DFT results

HSE06+D3(BJ) predicts that Hf2Sn3Te10 (P-3m1) has a calculated band gap of 0.00 eV.
HSE06+D3 predicts that C₂N₂Se (Cmce) has a calculated smallest direct gap of 4.970 eV and a hole mass (harmonic mean over directions) of 1.821 m_e.
PBEsol gives magnesium indium oxide (Mg₂In₂O₅) (P6₃/mmc) (remark: doubtful) a hole mass (harmonic mean over directions) of 3.379 m_e.
SOGGA predicts that HgInAsS (R3m) has an energy of formation of -0.18 eV per atom.
PBEsol gives barium nickel nitride (Ba₂NiN₂) (I4/mmm) an energy of formation of -0.46 eV per atom.
r2SCAN predicts that zinc-blende cobalt mononitride (-2% (110) biaxial strain) has a density of 6.529 g/cm³, a mean distance to the nearest neighbour of 1.809 Å, a shortest distance from N to its first shell of neighbours of 1.809 Å, a longest distance from N to its first shell of neighbours of 1.833 Å and a strain normal to the (110) plane of 2.822 %.
r2SCAN gives Au₃AgSn₃ intermetallic (Cm) (+0.5% (100) biaxial strain) a volume of 22.3 Å³ per atom.
r2SCAN gives strontium gallium arsenide (SrGa₂As₂) (P6₃/mmc) a density of 5.121 g/cm³, a mean distance to the nearest neighbour of 2.622 Å, a lattice constant a of 4.049 Å, a lattice constant c of 17.22 Å and a mean distance from the As site to its 3 nearest neighbours of 2.540 Å. Measurements on SrGa2As2 (monoclinic, P2/m) find a density of 5.175 g/cm³ (200 K, X-ray density).
optPBE-vdW predicts that vanadium manganese gallium carbide (V₃MnGa₂C₂) (P3̄m1) (P3̄m1 ordering, 17% unlike pairs) (remark: doubtful: it includes the strain energy of another functional's geometry) has an energy of formation of -0.44 eV per atom.
LDA gives TiRe₂S₄Se₂ (P3m1) (pressurized to 2 GPa) a density of states within about 0.2 eV of the Fermi level of 0.622 states/eV per atom.
r2SCAN predicts that Sc₂OS₂ (P4/nmm) (+1.2% (001) biaxial strain) has a strain normal to the (001) plane of -0.745 %.
PBEsol gives RbAuSe (Cmcm) a lattice constant a of 6.762 Å, a lattice constant b of 8.361 Å, a lattice constant c of 6.787 Å, a density of 6.255 g/cm³, a mean distance to the nearest neighbour of 2.760 Å and a shortest distance from Rb to its first shell of neighbours of 3.434 Å. In the lab, it shows a = 6.782, b = 8.332, c = 6.744 Å (diffraction, on the paper's own axes).
PBEsol gives magnesium copper palladium germanide (Mg₄CuPdGe₂) (P6̄m2) a density of states within about 0.2 eV of the Fermi level of 0.358 states/eV per atom.
PET-OMAD-S (machine-learned potential) gives Ga3AsTe3 (R3m) a volume of 26.5 Å³ per atom.
PET-OMat-S (machine-learned potential) predicts that palladium silver selenide (Pd₅Ag₂Se) (I4mm) has an energy of formation of -0.08 eV per atom.
r2SCAN+D3(BJ) predicts that LiS (F-43m) has a volume of 20.0 Å³ per atom.
PET-OMat-S (machine-learned potential) gives BaRh3Ni2 (P6/mmm) a shear modulus (Hill average) of 48.81 GPa, a Young's modulus (Hill average) of 129.2 GPa, an elastic constant C11 of 167.3 GPa, an elastic constant C12 of 81.17 GPa, an elastic constant C13 of 102.8 GPa and an elastic constant C33 of 202.6 GPa.
PET-OMat-S (machine-learned potential) gives La₄BiAs₂Te (P1̄) a volume of 32.5 Å³ per atom.
PBEsol gives silicon disulfide (C222₁) a volume of 23.5 Å³ per atom. Measurements on SiS2 (I-42d) find a volume of 21.34 Å³/atom (diffraction).
PBEsol predicts that barium indium antimonide (BaIn₄Sb₂) (C2/m) (+2.25% [001]/[010] shear strain) has a calculated band gap of 0.00 eV.
PBEsol predicts that NbPd₆Cu intermetallic (Cmmm) (P4/mmm ordering) has a volume of 14.4 Å³ per atom.
r2SCAN gives yttrium tantalate (P4̄m2) (remark: doubtful) a hole mass (harmonic mean over directions) of 1.380 m_e.
r2SCAN predicts that TaAu₅ intermetallic (P4/mmm) (under uniaxial strain of -1.5% in the [100] direction) has a lattice constant c of 12.24 Å, a density of 18.47 g/cm³, a mean distance to the nearest neighbour of 2.880 Å, a shortest distance from Au to its first shell of neighbours of 2.856 Å, a longest distance from Au to its first shell of neighbours of 2.949 Å and a mean transverse strain of 0.617 %.
TASK predicts that Mg₂YAsO₆ (R3) (remark: doubtful) has a hole mass (harmonic mean over directions) of 4.629 m_e.
TASK predicts that CSe2 (P42/mnm) (remark: doubtful) has a hole mass (harmonic mean over directions) of 1.224 m_e.
PBEsol gives rubidium sodium molybdenum fluoride (RbNaMoF₆) (P312) an energy of formation of -2.65 eV per atom.
rev-vdW-DF2 gives C5N4 (R3c) (+3% biaxial strain in the (11-20) plane, other dimensions held) (remark: doubtful) a mean electron mass of 2.42 electron masses.
DD-PBE0 gives C₂₂H₁₈O₂ (P1̄) (pressurized to 1 GPa) a calculated smallest direct gap of 4.239 eV.
PBEsol gives gallium niobate (P1) (P1 ordering, 59% unlike pairs) (remark: doubtful: it relaxed to a cell whose proportions differ from the given one's by over 8%) an energy relative to the C2/m order of 86.93 meV/atom.
vdW-DF gives ruthenium iridium oxide (RuIr₃O₈) (Immm) (-1% (100) biaxial strain) a volume of 11.0 Å³ per atom.
PET-OMAD-S (machine-learned potential) gives Nb₈In intermetallic (I4/mmm) a volume of 18.0 Å³ per atom.
PET-OMat-S (machine-learned potential) gives Ta3Nb2Ru3 (Cmmm) (remark: without LO-TO splitting) a top optical phonon of 221 cm⁻¹.